Compound & Space group & System & Functional & Remark & Result & experimental value \\
\hline
RuNiGe$_{2}$ & #4 & - & PBE & doubtful: it includes the strain energy of another functional's geometry & formation energy -0.3 eV/atom & - \\
Bi$_{2}$SbAsS$_{4}$I$_{4}$ & #6 & - & PBE+D3(BJ) & - & electron effective mass 0.34 m_e & - \\
copper gallium selenide & #156 & Sn$_\text{Ga}$, on 1 of 9 sublattice sites & PW91 & - & density of states within about 0.4 eV of the Fermi level 0.144 states/eV per atom & - \\
tantala & #65 & - & SevenNet-0 (machine-learned potential) & - & volume 14 Å³/atom & Ta2O5 (Pmmm): volume = 12.73 Å³/atom (diffraction) \\
Sn$_{4}$GeSeTe$_{4}$ (11-20) surface & #160 & 8.7 Å thick layer & PBEsol & - & ionization potential 4.5 eV & - \\
ordered Ge$_{2.5}$Si$_{0.5}$N$_{4}$ & #82 & - & r2SCAN & - & calculated widest gap near the Fermi level 2.786 eV; calculated gap between filled and empty levels 2.786 eV & - \\
GaAl2Sb3 & P3m1 & (11-20) surface, 4.4 Å film & HSE06@PBE & - & calculated smallest direct gap 1.936 eV & - \\
ordered InSe$_{0.5}$S$_{0.5}$ & #164 & nanosheet, number of layers: 2 & PBEsol+D3 & - & electron effective mass 0.16 m_e & - \\
KNaSe & #62 & - & HSE06@PBE & - & calculated smallest direct gap 2.875 eV & - \\
selenium & #152 & - & r2SCAN & - & calculated widest gap near the Fermi level 0.654 eV; calculated gap between filled and empty levels 0.654 eV & band gap = 1.79 eV (hexagonal (grey, metallic), 300 K) \\
cubic scandium mononitride & - & V$_\text{Sc}^{×}$, 32-atom simulation cell & PBEsol & - & calculated widest gap near the Fermi level 0.321 eV; calculated gap between filled and empty levels 0.000 eV & undoped ScN (Fm-3m): band gap = 0.9 eV \\
BaSrZrTiO$_{6}$ & #216 & - & PBE & doubtful & hole mass (harmonic mean over directions) 1.245 m_e & - \\
beta-magnesium dichloride & #164 & nanosheet, number of layers: 1 & PBE+D3(BJ) & - & cleavage energy 0.2 J/m2 & - \\
Sn$_{3}$Se$_{2}$S$_{4}$ & #2 & - & MACE-MPA-0+D3(BJ) (machine-learned potential) & - & shear modulus (Hill average) 23.96 GPa; Young's modulus (Hill average) 59.37 GPa; Poisson's ratio (Hill average) 0.239 & - \\
nickel(II) bromide & - & Te$_\text{Br}$ in a sheet, on 1 of 24 sublattice sites & LDA & doubtful & work function 5.6 eV & - \\
Hf$_{2}$TiGeO$_{8}$ & #3 & - & PBEsol & - & density 6.782 g/cm³; mean distance to the nearest neighbour 1.927 Å; lattice constant a 5.420 Å; lattice constant b 5.435 Å; lattice constant c 5.702 Å; β of the conventional cell 118.0 ° & - \\
ordered Ge$_{0.5}$Si$_{2.5}$N$_{4}$ & #82 & Bi$_\text{Si}$ (site 1 of 2), on 1 of 10 sublattice sites & mBJ & - & net spin moment of the cell 1 μB; largest spin moment on one atom 0.180 μB & - \\
LiAgTa$_{2}$O$_{6}$ & #146 & V$_\text{Ag}^{×}$, relative to the pure elements, supercell of 40 atoms & PBE & - & formation energy 0.3 eV & - \\
HgSbSe2S & - & sheet & PBEsol+D3 & doubtful: it includes the strain energy of another functional's geometry & energy of mixing from HgSbS3 and HgSbSe3 as such sheets 1.023 meV/atom & - \\
LaB$_{5}$C (110) surface & #99 & 5.9 Å thick layer & r2SCAN+SOC & doubtful: it includes the strain energy of another functional's geometry & surface energy 2.0 J/m2 & - \\
ZrTaC2 & P4/mmm & neutral Zr-on-Ta antisite, 32-atom cell, from the pure elements & PBE & - & formation energy -0.7 eV & - \\
TaMoS2Te2 & P-6m2 & I substituting for Te, 1 in 8 & PET-MAD-S 1.6 (machine-learned potential) & doubtful: it includes the strain energy of another functional's geometry & substitution energy -0.2 eV & - \\
TaWN$_{2}$ & #25 & H$_\text{i}^{×}$, 32-atom simulation cell & r2SCAN & - & density of states within about 0.4 eV of the Fermi level 0.379 states/eV per atom & - \\
Ti2TaRu3 & P4/mmm & neutral Ru-on-Ti antisite, 24-atom cell & LDA & - & mean outward shift of the defect site's first shell of neighbours 0.072 Å; largest shift of a host atom 0.204 Å & - \\
niobium disulphide & #194 & nanosheet, number of layers: 1 & LDA & doubtful: it includes the strain energy of another functional's geometry & formation energy -1.2 eV/atom & - \\
bismuth arsenide & #160 & Bi$_\text{As}^{×}$, As-rich limit, 32-atom supercell & PBEsol & - & formation energy 0.5 eV & - \\
Au$_{6}$CdZrSe$_{4}$S$_{2}$ & #1 & - & PBE & doubtful: it includes the strain energy of another functional's geometry & energy of mixing from Au6CdZrSe6 and Au6CdZrS6 in the R3 structure 11.78 meV/atom & - \\
AuPTeI & #26 & - & optB88-vdW & doubtful: the cell and its end members may not have kept one structure & energy of mixing from AuTe2I and AuP2I in the Pmma structure 10.93 meV/atom & - \\
Sc$_{2}$In$_{3}$AlN$_{6}$ & #6 & Ga$_\text{In}$ (site 2 of 3), on 1 of 6 sublattice sites & r2SCAN & - & lattice constant a 5.499 Å; lattice constant b 3.196 Å; lattice constant c 7.866 Å; mean distance from the doped site to its 6 nearest neighbours 2.308 Å; change in volume per atom -0.504 % & - \\
K$_{2}$Ag$_{8}$Te$_{3}$Se$_{3}$ & #25 & - & MACE-MPA-0 (machine-learned potential) & - & formation energy -0.3 eV/atom & - \\
ZnSiSb$_{2}$ & #160 & - & PBEsol & - & formation energy 0.1 eV/atom & - \\
3C-SiC & F-43m & (110) surface, 9.3 Å film, hydrogen-capped & r2SCAN & - & calculated smallest direct gap 2.412 eV & bulk SiC (cubic, F-43m): smallest direct gap = 6.0 eV (300 K) \\